First-principles data

- Cs<sub>2</sub>AgAu in Fm-3m: r²SCAN+rVV10 E<sub>f</sub> -0.1 eV atom⁻¹
- CsCu<sub>3</sub>P<sub>2</sub> in P6<sub>3</sub>/mmc: HSE06 calculated E<sub>g</sub> (direct) 1.61 eV
- CuMoCl4 in P-1: r²SCAN+rVV10 E<sub>f</sub> -1.0 eV atom⁻¹
- Co<sub>4</sub>OBr<sub>6</sub> in F-43m: r²SCAN+U density ρ 4.14 g/cm^3
- LiMoP<sub>2</sub>O<sub>7</sub> in P1: r²SCAN+U density ρ 3.39 g/cm^3
- Li<sub>3</sub>Ni<sub>4</sub>MnO<sub>8</sub> in R-3m: r²SCAN density ρ 5.38 g/cm^3, decomposition energy (negative if stable) 72 meV atom⁻¹, energy of cohesion 4.68 eV atom⁻¹, density of states at the Fermi energy 0.28 per eV per atom
- NaZnAl<sub>3</sub>As<sub>4</sub> in P-43m: r²SCAN total magnetic moment per atom 0.0 μB per atom
- potassium ferrite in P3<sub>1</sub>21: HSE06 max. atomic moment 3.71 Bohr magnetons, saturation magnetisation μ_0M_s 0.00 T, energetic preference for ferromagnetism over the lowest-lying alternative ordering -332 meV per magnetic atom; vs experimental value: KFeO2 (Pbca): ordered moment = 3.91 μB (for Fe)
- Cm<sub>3</sub>BO<sub>6</sub> in Cmc2<sub>1</sub>: r²SCAN+rVV10 density ρ 10.69 g/cm^3, decomposition energy (negative if stable) 67 meV atom⁻¹, energy of cohesion 6.91 eV atom⁻¹
- Li<sub>4</sub>Fe<sub>2</sub>Zr<sub>2</sub>O<sub>9</sub> in Cmmm, compare: mixture: PBEsol PBEsol equilibrium volume 10.81 Å^3/atom, formation energy calculated with the PBEsol functional -2.329 eV atom⁻¹, highest PBEsol on-site magnetic moment 3.51 Bohr magnetons
- LiBiPoI2 in R3m: r²SCAN density ρ 5.95 g/cm^3, decomposition energy (negative if stable) 24 meV atom⁻¹, energy of cohesion 2.46 eV atom⁻¹
- AgCrSe2 in R3m: spin-polarised G0W0 from HSE06 (with PBE+U's spin-orbit coupling added) conduction-band-edge exchange splitting ΔE<sub>ex</sub> (G₀W₀/HSE06 + SOC) 0.00 eV, SOC-corrected G₀W₀ bandgap (HSE06 starting point) 1.46 eV, onset of unoccupied d states measured from E<sub>C</sub> (G0W0+SOC, HSE06 starting point) 0.00 eV
- NaAgCu<sub>2</sub>Se<sub>2</sub> in P4/nmm: r²SCAN volume per atom 18 Å^3/atom
- TmHg in Pm-3m: PBE volume per atom 25 Å^3/atom; vs experimental value: volume = 23.96 Å³/atom (diffraction)
- Sb3SmSn4Te2 in R-3m, no. 166: r²SCAN (remark: 4f moments left out) total magnetic moment per atom 0.0 μB per atom
- CoOsO2Cl4 in C2/m: r²SCAN E<sub>f</sub> -0.8 eV atom⁻¹
- Ca<sub>2</sub>Ir<sub>2</sub>In in C2/c: r²SCAN E<sub>f</sub> -0.5 eV atom⁻¹
- Ca5Bi3Cl in P63/mcm: r²SCAN E<sub>f</sub> -1.4 eV atom⁻¹
- Au7P10I in P-31m: r²SCAN total magnetic moment per atom 0.0 μB per atom
- PrZn<sub>3</sub> in Pnma: PBE volume per atom 20 Å^3/atom
- RbTaTe<sub>3</sub> in P6<sub>3</sub>/mmc: r²SCAN total magnetic moment per atom 0.0 μB per atom
- barium hexafluorogermanate in Fm-3m: PBE volume per atom 22 Å^3/atom; vs experimental value: BaGeF6 (R-3m): volume = 13.63 Å³/atom (diffraction)
- SnVCl<sub>4</sub> in I2<sub>1</sub>2<sub>1</sub>2<sub>1</sub>: PBE+U max. atomic moment 2.51 Bohr magnetons, saturation magnetisation μ_0M_s 0.00 T, energetic preference for ferromagnetism over the lowest-lying alternative ordering -8 meV per magnetic atom
- TaCoB<sub>4</sub> in Cmmm: PBE E<sub>f</sub> -0.4 eV atom⁻¹